Within r2SCAN+rVV10, BaAgO2Br (Fmmm) is found to have a formation energy of -1.51 eV/atom.
Within r2SCAN+U, BiFeO3 (P63/mmc) is found to have a volume of 13.7 Å³/atom. In experiments on BiFeO3 (R3c), the volume is 12.40 Å³/atom (10 K, diffraction).
Within DFT-HSE06, Sr2HfS4 (I4/mmm) is found to have a calculated energy band gap of 1.34 eV.
Rb2AgRhCl6 (Fm-3m) was studied in r2SCAN+rVV10, where its total magnetic moment per atom equals 0.00 μB/atom.
Within r2SCAN+rVV10, CsInI2 (R-3m) is found to have a formation energy of -1.09 eV/atom.
Ra2AcTaO6 (I4/m) was studied in DFT-r2SCAN, where its total magnetic moment per atom equals 0.00 μB/atom.
Ba7Mo2Tc4O21 (R-3m) was studied in r2SCAN+U, where its volume equals 13.5 Å³/atom.
Within DFT-r2SCAN, FeCrSe2 (P-3m1) is found to have a formation energy of -0.49 eV/atom.
RbFe2F7 (Ima2) was studied in r2SCAN+U, where its total magnetic moment per atom equals 0.00 μB/atom.
diaspore-type Co(OH)F was studied in DFT-r2SCAN, where its volume equals 9.3 Å³/atom.
Within DFT-r2SCAN, fcc Pt (spin-unpolarized) is found to have a density of 21.19 g/cm3, a cohesive energy of 5.68 eV/atom and a DOS at EF of 1.916 per eV per atom. Experiment gives Pt (Fm-3m) a cohesive energy of 5.6 eV per atom (sublimation energy). Experiment gives Pt (fc cubic, Fm-3m) a density of 21.5 g/cm³ (293 K).
Within DFT-r2SCAN, Na2Mn(SO4)F2 (Cmcm) is found to have a formation energy of -2.22 eV/atom.